| crystal | space group | system | functional | remark | highest Γ-point phonon frequency [1/cm] | observed |
|---|---|---|---|---|---|---|
| AuAgSe4 | P2/c | - | PET-OMAD-S (machine-learned potential) | without LO-TO splitting | 226 | - |
| Rb3AuI2 | Immm | - | HSE06 hybrid DFT | without LO-TO splitting | 76 | - |
| ScIr2Ga | Fm-3m | under biaxial strain of +2% in the (110) plane, other dimensions fixed | r2SCAN meta-GGA | without LO-TO splitting | 277 | - |
| CaCdSi | F-43m | - | DFT (PBEsol) | without LO-TO splitting | 285 | - |
| Ti3S2Te4 | P3m1 | - | r2SCAN+rVV10 | without LO-TO splitting | 336 | - |
| wurtzite gallium nitride | P6_3mc | +3% shear deformation between [0001] and [1-100] | DFT (PBEsol) | without LO-TO splitting | 677 | unstrained GaN (P63mc): highest zone-centre phonon = 692 cm⁻¹ (300 K, inelastic x-ray scattering) |
| Ga5AlAs4Bi2 | P3m1 | - | r2SCAN meta-GGA | without LO-TO splitting | 325 | - |
| ordered CdS0.75Te0.25 | Cm | -0.5% uniaxial deformation along [100] | r2SCAN meta-GGA | without LO-TO splitting | 279 | - |
| rock-salt strontium oxide | Fm-3m | (001) in-plane biaxial strain of +0.8% | DFT (PBEsol) | without LO-TO splitting | 219 | unstrained SrO (Fm-3m): highest zone-centre phonon = 224.2 cm⁻¹ (TO mode) |
| Pt2B | P63/mmc | +1.12% shear strain between [0001] and [11-20] | PET-OMat-S (machine-learned potential) | without LO-TO splitting | 475 | - |
| In6P3AsSb2 | P3m1 | - | DFT (PBEsol) | without LO-TO splitting | 308 | - |
| TiPt2 | Immm | - | HSEsol | without LO-TO splitting | 229 | - |
| indium disilicate | C2/m | -1% uniaxial deformation along [001] | PET-MAD-S 1.6 (machine-learned potential) | without LO-TO splitting | 1128 | unstrained In2Si2O7 (C2/m): highest zone-centre phonon = 1175 cm⁻¹ (infrared spectroscopy) |
| Co2Sn3Pb | Fmm2 | at 2 GPa | r2SCAN meta-GGA | without LO-TO splitting | 216 | - |
| TiFeCoSi | F-43m | (001) in-plane biaxial strain of -0.75% | DFT (PBEsol) | without LO-TO splitting | 345 | - |
| TaCo2Cu | P4/mmm | - | DFT-LDA | without LO-TO splitting | 288 | - |
| pyrite-type SiO2 | Pa-3 | - | PET-OMAD-S (machine-learned potential) | without LO-TO splitting | 806 | SiO2 (P42/mnm): highest zone-centre phonon = 966.2 cm⁻¹ (Raman) |
| NiCu3 | Pm-3m | - | HSE06 hybrid DFT | without LO-TO splitting | 250 | - |
| C54 titanium digermanide | - | -1.5% uniaxial deformation along [001] | HSE03 | without LO-TO splitting | 335 | - |
| Ga5AlP4Sb2 | Pmm2 | +1.5% biaxial strain in the (001) plane, other dimensions held | HSE06 hybrid DFT | without LO-TO splitting | 401 | - |
| ordered AlP0.25Sb0.75 | P3m1 | - | PET-OMat-S (machine-learned potential) | without LO-TO splitting | 403 | - |
| W3Te4 | P6_3/m | +3% uniaxial deformation along [1-100] | DFT (PBEsol) | without LO-TO splitting | 207 | - |
| Sn3Se4Te2 | P3m1 | at 2 GPa | r2SCAN+D3(BJ) | without LO-TO splitting | 246 | - |
| Ba2SeH2 | I4/mmm | (100) in-plane biaxial strain of +0.5% | DFT (PBEsol) | without LO-TO splitting | 849 | - |
| YPd2Al3 | P6/mmm | +3% biaxial strain in the (10-10) plane, other dimensions held | HSE06 hybrid DFT | without LO-TO splitting | 405 | - |
| TiCuAl2 | P4/mmm | - | EAM (force field) | doubtful: it relaxed to a cell whose proportions differ from the given one's by over 8%; without LO-TO splitting | 301 | - |
| ordered Cd0.2Zn0.8O | R3m | (0001) in-plane biaxial strain of +3% | r2SCAN meta-GGA | without LO-TO splitting | 559 | - |
| AlGa2PAs2 | I-4m2 | - | DFT (PBEsol) | without LO-TO splitting | 387 | - |
| La4Al2O | I4/mmm | - | HSE06 hybrid DFT | without LO-TO splitting | 352 | - |
| ordered LiTlS0.5Te1.5 | C2 | (001) in-plane biaxial strain of +1% | DFT (PBEsol) | without LO-TO splitting | 383 | - |
| Al3P2As | P3m1 | +0.75% uniaxial deformation along [1-100] | DFT (PBEsol) | without LO-TO splitting | 433 | - |
| NiLuZn | P-62m | - | r2SCAN meta-GGA | without LO-TO splitting | 224 | - |